## cubic CaAgBi in #216
M05-2X results
theoretical smallest direct gap: 1.908 eV

## monoclinic In4Se5S in #8
rVV10 results
theoretical smallest direct gap: 0.440 eV

## LiBaSH in P4/nmm
LDA results
theoretical smallest direct gap: 2.033 eV

## monoclinic HgGa2PbBr4 in #12
HISS+SOC results
theoretical smallest direct gap: 2.762 eV

## SnSi3 in Imm2, +1.6% uniaxial strain along [001], other dimensions held
HSE06 results
theoretical smallest direct gap: 0.666 eV
energy relative to the unstrained cell: 2.847 meV/atom
uniaxial stress, positive in tension: 2.427 GPa

## trigonal Mg4HgZnO6 in #164
B1WC results
theoretical smallest direct gap: 2.426 eV
median energy of the optical transitions: 9.844 eV

## rhombohedral Pb6ZnS2Se5 in #160
GGA-PBEsol results
theoretical smallest direct gap: 1.057 eV

## tetragonal SrFe2S4 in #87
HSE03 results
theoretical smallest direct gap: 2.560 eV
shear modulus (Hill average): 12.96 GPa
Young's modulus (Hill average): 31.65 GPa
largest spin moment on one atom: 3.706 μB
Poisson's ratio (Hill average): 0.222
longitudinal speed of sound in a polycrystal: 3.332 km/s

## orthorhombic BaS2 (barium disulfide) in #71
LDA results
theoretical smallest direct gap: 1.069 eV

## rhombohedral TlPF6 (thallium hexafluorophosphate) in #166, biaxial ε_∥ = +1.6%, (0001) plane
LDA results
theoretical smallest direct gap: 5.959 eV

## cubic HfOsIrAl in #216, in the unit cell of TiOsIrAl
r²SCAN results
theoretical smallest direct gap: 0.744 eV

## tetragonal MgCd4O5 in #82, uniaxial [001] strain of -1.5%
HSE06 results
theoretical smallest direct gap: 1.640 eV
energy relative to the unstrained cell: 0.363 meV/atom
uniaxial stress, positive in tension: -0.489 GPa

## rock-salt MgSe in Fm-3m
HSE06 results
theoretical smallest direct gap: 3.526 eV
lab value: MgSe (zinc blende, F-43m): band gap = 4.05 eV (300 K)

## monoclinic Bi4SOSe2Cl4 in #8, uniaxial [001] strain of +4.5%
DD-RSH-CAM results
theoretical smallest direct gap: 2.624 eV

## monoclinic Al5Sb3As2 in #8, biaxial ε_∥ = +0.75%, (001) plane
MS2 results
theoretical smallest direct gap: 1.729 eV

## orthorhombic Ge3Si3C2 in #25, P = 1.5 GPa
GFN1-xTB (tight binding) results
theoretical smallest direct gap: 0.327 eV

## stannite Cu2CdSnTe4, uniaxial [100] strain of +0.75%
HSE06 results
theoretical smallest direct gap: 0.720 eV
energy relative to the unstrained cell: 0.190 meV/atom
uniaxial stress, positive in tension: 0.264 GPa

## ZrO2 in P42/nmc, +1.5% shear strain between [100] and [001]
DD-RSH-CAM+SOC results
theoretical smallest direct gap: 6.882 eV
lab value: ZrO2 (tetragonal, P42/nmc): smallest direct gap = 5.87 eV (film, nanostructure, 5 nm layers in Al2O3 nanolaminate, Al2O3 absorption subtracted, optical transmission and reflection)

## Ba2HgO2Br2 in C2/m, -1.2% uniaxial strain along [001]
DSH results
theoretical smallest direct gap: 6.422 eV

## tetragonal HgAl2Te4 in #111
LDA results
theoretical smallest direct gap: 0.976 eV

## moissanite-6H (silicon carbide)
LC-ωPBE results
theoretical smallest direct gap: 9.181 eV
lab value: SiC (3C, F-43m): smallest direct gap = 6.0 eV (298 K)

## monoclinic Al2Se3 (aluminum selenide) in #9
PBEsol+D3(BJ) results
theoretical smallest direct gap: 1.930 eV
lab value: band gap = 3.1 eV

## SrPdH6 in R-3m
LDA results
theoretical smallest direct gap: 2.412 eV

## GeS2 in I-42d, at 2 GPa
r²SCAN results
theoretical smallest direct gap: 3.111 eV